chalcopyrite lithium indium ditelluride, +4.5% biaxial strain in the (001) plane by DFT (PBE) -> lattice parameter a 6.812 Å, lattice parameter c 12.09 Å, crystal density 4.463 g/cm3, mean nearest-neighbour distance 2.841 Å, smallest first-neighbour distance of indium 2.838 Å, distance from indium to the furthest atom in its first coordination sphere 2.838 Å [measured: unstrained LiInTe2 (chalcopyrite, I-42d): a = 6.418, c = 12.498 Å; unstrained LiInTe2 (tetragonal, I-42d): density = 4.87 g/cm³]
MoReS2Se2 (P-6m2) by r2SCAN+D3(BJ) -> lattice parameter a 3.195 Å, lattice parameter c 12.69 Å, crystal density 7.463 g/cm3, mean nearest-neighbour distance 2.464 Å, smallest first-neighbour distance of sulfur 2.409 Å, distance from sulfur to the furthest atom in its first coordination sphere 2.409 Å
W2V4RuTiO20 (Pm), -1.2% uniaxial strain along [001] by DFT (PBE) -> lattice parameter a 6.870 Å, b 5.517 Å, lattice parameter c 11.68 Å, crystal density 3.905 g/cm3, mean nearest-neighbour distance 1.754 Å, smallest first-neighbour distance of oxygen 1.677 Å
Zr2Hf3N5 (R-3m), -2% biaxial strain in the (0001) plane by DFT (PBE) -> lattice parameter a 3.165 Å, lattice parameter c 40.24 Å, crystal density 11.24 g/cm3, mean nearest-neighbour distance 2.254 Å, smallest first-neighbour distance of nitrogen 2.237 Å, distance from nitrogen to the furthest atom in its first coordination sphere 2.303 Å
Sn3Ge5 (P3m1) by DFT (PBE) -> lattice parameter a 4.307 Å, lattice parameter c 28.26 Å, crystal density 5.261 g/cm3, mean nearest-neighbour distance 2.593 Å, smallest first-neighbour distance of tin 2.655 Å, distance from tin to the furthest atom in its first coordination sphere 2.859 Å
Mo3WN4 (P-3m1), -2% uniaxial strain along [1-100] by DFT (LDA) -> lattice parameter a 2.778 Å, lattice parameter c 11.30 Å, crystal density 11.45 g/cm3, mean nearest-neighbour distance 2.138 Å, smallest first-neighbour distance of nitrogen 2.133 Å, distance from nitrogen to the furthest atom in its first coordination sphere 2.159 Å
ZnMnGe (P2_1/m) by DFT (PBE) -> lattice parameter a 5.661 Å, b 3.597 Å, lattice parameter c 8.448 Å, angle between the a and c axes of the conventional cell 90.10 deg
IrCoSi4 (R-3m), at 1.5 GPa by DFT (r2SCAN) -> lattice parameter a 3.844 Å, lattice parameter c 19.32 Å, crystal density 7.326 g/cm3, mean nearest-neighbour distance 2.305 Å, ⟨d⟩ from the Ir site to its 8 NNs 2.442 Å
Mo (molybdenum) (Fm-3m) by DFT (r2SCAN) -> lattice parameter a 3.993 Å, crystal density 10.01 g/cm3, mean nearest-neighbour distance 2.823 Å, shortest interatomic distance involving Mo 2.823 Å [measured: Mo (cubic, Im-3m): density = 10.2 g/cm³]
Ga2InN3 (P6_3mc) by DFT (PBE) -> lattice parameter a 3.336 Å, lattice parameter c 16.40 Å, crystal density 6.226 g/cm3, mean nearest-neighbour distance 1.993 Å, smallest first-neighbour distance of nitrogen 1.945 Å, distance from nitrogen to the furthest atom in its first coordination sphere 2.197 Å
VRuLa2O6 (P4/mmm), at 5 GPa by DFT (PBE) -> lattice parameter a 3.958 Å, lattice parameter c 7.642 Å, crystal density 7.294 g/cm3, mean nearest-neighbour distance 2.090 Å, smallest first-neighbour distance of lanthanum 2.724 Å, distance from lanthanum to the furthest atom in its first coordination sphere 2.800 Å
SnZrSr2O6 (P4/m), -0.5% biaxial strain in the (110) plane by DFT (PBEsol) -> lattice parameter a 5.704 Å, lattice parameter c 4.136 Å, crystal density 5.938 g/cm3, mean nearest-neighbour distance 2.167 Å, smallest first-neighbour distance of tin 2.042 Å, distance from tin to the furthest atom in its first coordination sphere 2.068 Å
InAl3N4 (Cm), +1.5% uniaxial strain along [010] by DFT (r2SCAN) -> lattice parameter a 11.73 Å, b 3.250 Å, lattice parameter c 5.547 Å, crystal density 4.469 g/cm3, mean nearest-neighbour distance 1.921 Å, smallest first-neighbour distance of indium 2.084 Å
TiHfSi2 (Pmc2_1), -1% biaxial strain in the (001) plane by DFT (PBE) -> lattice parameter a 3.682 Å, b 5.093 Å, lattice parameter c 6.815 Å, crystal density 7.342 g/cm3, mean nearest-neighbour distance 2.523 Å, smallest first-neighbour distance of titanium 2.644 Å
AuIrLa2Si2 (Imm2), +1.5% uniaxial strain along [100] by DFT (PBEsol) -> lattice parameter a 4.290 Å, b 4.244 Å, lattice parameter c 14.52 Å, crystal density 9.084 g/cm3, mean nearest-neighbour distance 2.648 Å, smallest first-neighbour distance of gold 2.483 Å
Zr4C3N (R-3m), -1.6% biaxial strain in the (10-10) plane by DFT (PBE) -> lattice parameter a 3.324 Å, lattice parameter c 31.90 Å, crystal density 6.857 g/cm3, mean nearest-neighbour distance 2.295 Å, smallest first-neighbour distance of zirconium 2.275 Å, distance from zirconium to the furthest atom in its first coordination sphere 2.382 Å
V4SrCs2O12 (P4/mmm), -1.5% uniaxial strain along [001] by DFT (r2SCAN) -> lattice parameter a 7.959 Å, lattice parameter c 5.544 Å, crystal density 3.542 g/cm3, mean nearest-neighbour distance 1.894 Å, smallest first-neighbour distance of strontium 2.607 Å, distance from strontium to the furthest atom in its first coordination sphere 2.607 Å [measured: unstrained V4SrCs2O12 (P4/mmm): a = 7.916, c = 5.58 Å (diffraction)]
Ni3Ir2Dy3 (P6_3/mmc) by DFT (PBE) -> lattice parameter a 4.958 Å, lattice parameter c 13.19 Å
GaIn5NAs5 (Cm), -1.5% uniaxial strain along [001] by DFT (PBEsol) -> lattice parameter a 15.37 Å, b 4.150 Å, lattice parameter c 9.592 Å, crystal density 5.809 g/cm3, mean nearest-neighbour distance 2.417 Å, smallest first-neighbour distance of nitrogen 1.978 Å
TiZrBa2O6 (Amm2) by DFT (PBE) -> lattice parameter a 8.167 Å, b 5.933 Å, lattice parameter c 5.979 Å, crystal density 5.843 g/cm3, mean nearest-neighbour distance 2.143 Å, smallest first-neighbour distance of titanium 1.842 Å
InTlNP (R3m), at 1.5 GPa by DFT (PBEsol) -> lattice parameter a 3.817 Å, lattice parameter c 19.49 Å, crystal density 7.376 g/cm3, mean nearest-neighbour distance 2.312 Å, smallest first-neighbour distance of phosphorus 2.497 Å, distance from phosphorus to the furthest atom in its first coordination sphere 2.544 Å
rock-salt tantalum(IV) carbide, -2% uniaxial strain along [111] by DFT (PBEsol) -> lattice parameter a 4.430 Å, crystal density 14.74 g/cm3, mean nearest-neighbour distance 2.215 Å, smallest first-neighbour distance of tantalum 2.215 Å, distance from tantalum to the furthest atom in its first coordination sphere 2.215 Å, avg. transverse strain εT 0.594 % [measured: unstrained TaC (B1 (NaCl), Fm-3m): a = 4.455 Å (MC_x); unstrained TaC (NaCl type, Fm-3m): density = 14.5 g/cm³ (X-ray density)]
Cu2SeTe (P-6m2), +1.6% uniaxial strain along [0001] by DFT (PBEsol) -> lattice parameter a 3.975 Å, lattice parameter c 5.309 Å, crystal density 7.628 g/cm3, mean nearest-neighbour distance 2.598 Å, smallest first-neighbour distance of tellurium 2.679 Å, distance from tellurium to the furthest atom in its first coordination sphere 2.679 Å
Zr2SrBaO6 (Pmm2), -0.75% biaxial strain in the (001) plane by DFT (r2SCAN) -> lattice parameter a 4.144 Å, b 8.287 Å, lattice parameter c 4.201 Å, crystal density 5.794 g/cm3, mean nearest-neighbour distance 2.222 Å, smallest first-neighbour distance of oxygen 2.049 Å